Simulation summary

[DFT-PBEsol] Ru2GeHf (space group P4/mmm): bulk modulus = 225 GPa
[DFT-PBEsol] Mo2AsN (space group P-6m2): bulk modulus = 265 GPa
[PET-OMAD-S (machine-learned potential)] ZrVC2 (space group P4/mmm): bulk modulus = 253 GPa
[PET-OMAD-S (machine-learned potential)] Nb2CSi (space group P-6m2): bulk modulus = 196 GPa
[DFT-PBEsol] CsCl-type TiRe: bulk modulus = 250 GPa
[DFT-PBEsol] NiCuSn (space group P3m1): bulk modulus = 111 GPa
[PET-OMAD-S (machine-learned potential)] InAl2N3 (space group P3m1): bulk modulus = 170 GPa
[DFT-PBEsol] VW3 (space group Fm-3m): bulk modulus = 296 GPa
[DFT (r2SCAN)] zinc-blende BeS (space group F-43m): bulk modulus = 96 GPa [measured: bulk modulus 105 GPa]
[PET-OMat-S (machine-learned potential)] NiCu2Al (space group F-43m): bulk modulus = 150 GPa
[PET-OMAD-S (machine-learned potential)] MgZn2Se2Te (space group P3m1): bulk modulus = 51 GPa
[PET-OMAD-S (machine-learned potential)] TiHfC2 (space group I41/amd): bulk modulus = 253 GPa
[PET-MAD-S 1.6 (machine-learned potential)] Nb6SnPb (space group Pm-3): bulk modulus = 139 GPa
[DFT-PBE] ZrRu3 (space group Pm-3m): bulk modulus = 224 GPa
[PET-OMAD-S (machine-learned potential)] pyrite-type MgTe2: bulk modulus = 41 GPa
[DFT-PBEsol] body-centered cubic Li, initial structure: BCC: bulk modulus = 14 GPa [measured: bulk modulus 11.1 GPa (polycrystal, 295 K, ultrasonic pulse-echo)]
[PET-OMAD-S (machine-learned potential)] hexagonal-diamond Ge (space group P63/mmc), at 3 GPa: bulk modulus = 79 GPa [measured: Ge (diamond, Fd-3m) at ambient pressure: bulk modulus 75 GPa (300 K)]
[DFT-PBEsol] CaMgGe (space group F-43m): bulk modulus = 44 GPa
[PET-OMAD-S (machine-learned potential)] MoZr2C2N (space group P3m1): bulk modulus = 256 GPa
[DFT-PBEsol] MgGeN2 (space group R-3m), -1.5% isotropic strain within the (0001) plane: bulk modulus = 222 GPa
[PET-OMAD-S (machine-learned potential)] HfZrAlN3 (space group I4mm): bulk modulus = 241 GPa
[DFT-PBEsol] CdZnS2 (space group R3m): bulk modulus = 69 GPa
[DFT-PBEsol] HfGeS (space group P4/nmm): bulk modulus = 140 GPa
[DFT-PBEsol] CdPtF6 (space group R-3): bulk modulus = 30 GPa